HSE06 run on CdSnPAs [I2_12_12_1] finished: computed VBM–CBM gap = 0.7 eV
r2SCAN+SOC run on Cu2HgSnSTe3 [Cm], at 1.5 gigapascals finished: N(E) within ~0.2 eV of EF = 0.042 states/eV per atom
LDA run on KIrS2 [R3m], -1.5% [0001] uniaxial strain finished: energy relative to the unstrained structure = 1.218 meV atom⁻¹, stress along the uniaxial loading direction (positive for tension) = -1.384 GPa
LDA run on HfZrS2Te2 [P-3m1] finished: N(E) within ~0.2 eV of EF = 0.310 states/eV per atom
PET-OMat-S (machine-learned potential) run on FeGa [Cmcm] (remark: not the ground state) finished: atomic volume = 13 A^3/atom [experiment: FeGa (R-3m): volume 13.33 Å³/atom (diffraction)]
vdW-DF2 run on Sr4ZrPb3O12 [P-1], (010) plane strained biaxially by +1.6% finished: computed min. direct gap = 1.276 eV
WC run on Sc2InAlN4 [Pm] finished: formation enthalpy = -1.4 eV atom⁻¹
PET-OMat-S (machine-learned potential) run on PdCu3 [Cmcm] finished: formation enthalpy = -0.1 eV atom⁻¹
TM run on MgMoAu2 [P4/mmm] finished: formation enthalpy = 0.0 eV atom⁻¹
r²SCAN run on Al2AsBi [C222] (remark: without LO-TO splitting) finished: ω_max(Γ) = 357 1/cm
HSE06 run on MoPt2 [Immm], (100) plane strained biaxially by +1.6% finished: atomic volume = 15 A^3/atom [experiment: unstrained MoPt2 (Immm): volume 14.77 Å³/atom (diffraction)]
r²SCAN run on Ti2TaAl5 [Pmmm] finished: atomic volume = 16 A^3/atom
r²SCAN run on Ir2Rh2Cu [Cm], at 5 gigapascals finished: distance from copper to the furthest atom in its first coordination sphere = 2.674 Å, ΔV/V0 = -1.633 %
PET-OMat-S (machine-learned potential) run on Y2Fe2BC [Imma] finished: polycrystalline transverse sound velocity = 3.318 km s⁻¹, Debye temperature from elastic constants = 436.8 K
LDA run on IrAgCuAl [F-43m] finished: bulk modulus = 201 GPa
r²SCAN run on Nb2MoZn [P4/mmm], -2.25% uniaxial deformation along [110], cell otherwise fixed finished: mean distance to the closest neighbouring atom = 2.728 Å, distance from molybdenum to the closest atom in its first coordination shell = 2.724 Å, distance from molybdenum to the furthest atom in its first coordination sphere = 3.245 Å
r2SCAN+D3(BJ) run on Li2ZnBr4 [P-42m] finished: atomic volume = 26 A^3/atom [experiment: Li2ZnBr4 (Pnma): volume 24.79 Å³/atom (diffraction)]
PET-OMat-S (machine-learned potential) run on La2Ni2GeSi [P-6m2] finished: Hill shear modulus = 23.82 GPa, VRH Young's modulus = 65.40 GPa, stiffness matrix element C11 = 126.6 GPa, stiffness matrix element C12 = 92.61 GPa, stiffness matrix element C13 = 59.63 GPa, stiffness matrix element C33 = 106.7 GPa
PBEsol run on V6Al2C [Immm] finished: wavenumber of the lowest-lying optical phonon at the Brillouin zone centre (negative if imaginary) = 79.95 1/cm, electron-phonon coupling constant λ = 0.308, electron mean free path λ (300 K) = 3.834 nm
r²SCAN run on wurtz-stannite Ag2CdSiS4 finished: atomic volume = 22 A^3/atom
r²SCAN run on zinc-blende HgTe, -1% [111] uniaxial strain (remark: without LO-TO splitting) finished: ω_max(Γ) = 102 1/cm [experiment: HgTe (zinc blende, F-43m): highest zone-centre phonon 116 cm⁻¹ (film, 1.5 K, resonant Raman scattering)]
r²SCAN run on rhombohedral NiF3 [R-3c] (remark: doubtful) finished: mean distance to the closest neighbouring atom = 1.858 Å, a = 4.787 Å, c-axis length = 12.88 Å
PBEsol run on ZnLaSn [P4/nmm] (remark: without LO-TO splitting) finished: ω_max(Γ) = 167 1/cm
LAK run on Na2SeI4 [I4/mmm] finished: formation enthalpy = -0.9 eV atom⁻¹